Calculated properties

[HSE06] MgRbH2Cl (P4/mmm, no. 123): volume = 18.7 Å³/atom
[optB88-vdW] Cu3Nb (Pm-3m, no. 221): volume = 13.8 Å³/atom
[r2SCAN+SOC] Al4GaNPAs3 (Cm): volume = 19.5 Å³/atom
[HSEsol] LaNi3Zn2 (P6/mmm): volume = 14.9 Å³/atom
[PBEsol] half-Heusler SnPtTi: volume = 19.4 Å³/atom [experimental value: volume 19.48 Å³/atom (diffraction)]
[LDA] ZnHfMg (I4mm, no. 107): volume = 17.8 Å³/atom
[PET-OMat-S (machine-learned potential)] Zr2PdAl3 (R-3m), -1.5% uniaxial strain along [1-100]: volume = 17.4 Å³/atom
[MACE-MPA-0 (machine-learned potential)] Na2ZnSiSe2S2 (C2): volume = 23.9 Å³/atom
[MACE-MPA-0+D3(BJ) (machine-learned potential)] HfZn2O4 (C2/m, no. 12), under biaxial strain of +0.5% in the (010) plane: volume = 12.8 Å³/atom
[PBEsol] PdHf2Sb3 (P-4m2, no. 115): volume = 21.5 Å³/atom
[AM05] 3R-InCuO2: volume = 13.7 Å³/atom [experimental value: volume 13.60 Å³/atom (diffraction)]
[r2SCAN] Cu3Hf (Pm-3m, no. 221): volume = 14.5 Å³/atom